{"compound": "CrTi4N5", "space_group": "I4/m", "method": "HSE06 hybrid DFT", "net magnetic moment [μB per atom]": 0.27}
{"compound": "Ni2OSCl2", "space_group": "Pmm2", "method": "revTPSS", "net magnetic moment [μB per atom]": 0.08}
{"compound": "CoFe7", "space_group": "P-6m2", "method": "DFT (PBEsol)", "net magnetic moment [μB per atom]": 0.12}
{"compound": "iron diiodide", "space_group": "P-3m1", "system": "uniaxial strain ∥ [11-20]: +2%", "method": "DFT-LDA", "net magnetic moment [μB per atom]": 0.00}
{"compound": "NiFeB2", "space_group": "Amm2", "system": "uniaxial strain ∥ [100]: +0.75%", "method": "DFT (PBE)", "net magnetic moment [μB per atom]": 0.29}
{"compound": "Cr2HfTiN4", "space_group": "P2/m", "method": "WC", "net magnetic moment [μB per atom]": 0.51}
{"compound": "NiPtFeMn", "space_group": "P4mm", "system": "-1.5% (100) biaxial strain", "method": "DFT-LDA", "net magnetic moment [μB per atom]": 0.00}
{"compound": "NiNa5SO2", "space_group": "P4/mmm", "system": "-1% (100) biaxial strain", "method": "DFT (PBE)", "net magnetic moment [μB per atom]": 0.11}
{"compound": "Mg2Mn2N", "space_group": "P4/mmm", "system": "+1.5% uniaxial strain along [100], other dimensions held", "method": "DFT (PBE)", "remark": "not the ground state", "net magnetic moment [μB per atom]": 0.90}
{"compound": "VTiLa2O6", "space_group": "Fm-3m", "method": "HSE06 hybrid DFT", "net magnetic moment [μB per atom]": 0.30}
{"compound": "PtNi", "space_group": "P-6m2", "method": "LAK", "net magnetic moment [μB per atom]": 0.63, "experimental value": "Ni0.5Pt0.5 (alloy, Fm-3m): saturation moment per atom 0.22 μB (average moment per atom)"}
{"compound": "Mn3TiBa4O12", "space_group": "Cmmm", "method": "r2SCAN meta-GGA", "net magnetic moment [μB per atom]": 0.17}
{"compound": "Ni3Pd", "space_group": "Fm-3m", "method": "DFT (PBEsol)", "net magnetic moment [μB per atom]": 0.50, "experimental value": "Ni0.75Pd0.25 (alloy, Fm-3m): saturation moment per atom 0.59 μB"}
{"compound": "FePtSb", "space_group": "P-62m", "method": "LAK", "net magnetic moment [μB per atom]": 0.98}
{"compound": "L12 NiFe3", "method": "DFT (PBEsol)", "net magnetic moment [μB per atom]": 1.47}
{"compound": "NiCuCoRh", "space_group": "C2", "method": "DFT (PBE)", "net magnetic moment [μB per atom]": 0.82}
{"compound": "CrFeZnAl", "space_group": "P4mm", "method": "PBE+rVV10L", "net magnetic moment [μB per atom]": 1.20}
{"compound": "Cr2BiYO6", "space_group": "R3", "system": "+3.6% (0001) biaxial strain", "method": "BLYP", "net magnetic moment [μB per atom]": 0.60}
{"compound": "MnP-type iron monoarsenide", "system": "+1.5% (001) biaxial strain", "method": "DFT (PBEsol)", "net magnetic moment [μB per atom]": 0.00}
{"compound": "L12 Fe3Pt", "space_group": "Pm-3m", "system": "at 12 GPa", "method": "DFT (PBEsol)", "remark": "doubtful", "net magnetic moment [μB per atom]": 2.02, "experimental value": "Fe3Pt (Cu3Au (L1_2) type, ordered, Pm-3m) at ambient pressure: saturation moment per atom 2.2 μB (extrapolated to 0 K, magnetization)"}
{"compound": "NiAs-type manganese monoselenide", "system": "+3% (0001) biaxial strain", "method": "DFT (PBE)", "net magnetic moment [μB per atom]": 0.00}
{"compound": "Mn2SeO5", "space_group": "C2/m", "method": "r2SCAN meta-GGA", "net magnetic moment [μB per atom]": 0.00}
{"compound": "ilmenite FeTiO3", "space_group": "R-3", "system": "+1.2% (0001) biaxial strain", "method": "DFT-LDA", "net magnetic moment [μB per atom]": 0.80}
{"compound": "Fe2BiScO6", "space_group": "R3", "system": "at 3 gigapascals", "method": "DFT (PBEsol)", "net magnetic moment [μB per atom]": 0.00}